Benchmark for Co10Ge3O16 (R-3m)

Volume: experiment: 10.18 Å³/atom (295 K, diffraction) | calculated: r2SCAN+U+rVV10 10.16 Å³/atom; hybrid DFT (HSE06) 10.2 Å³/atom; DFT (r2SCAN) 10.1 Å³/atom; r2SCAN+U 10.25 Å³/atom